Calculated properties

SG4 predicts that TaCaN₂ (R3̄m) has a ΔE_f of -1.3 eV per atom. Experimentally, it has a formation enthalpy of -643.7 kJ/mol (powder, high-temperature oxide melt drop solution calorimetry).
DFT (PBEsol) predicts that AlGa₃N₃As (Pm) has a mean density of states in a window of roughly ±0.2 eV centred on E_F of 0.062 states/eV per atom.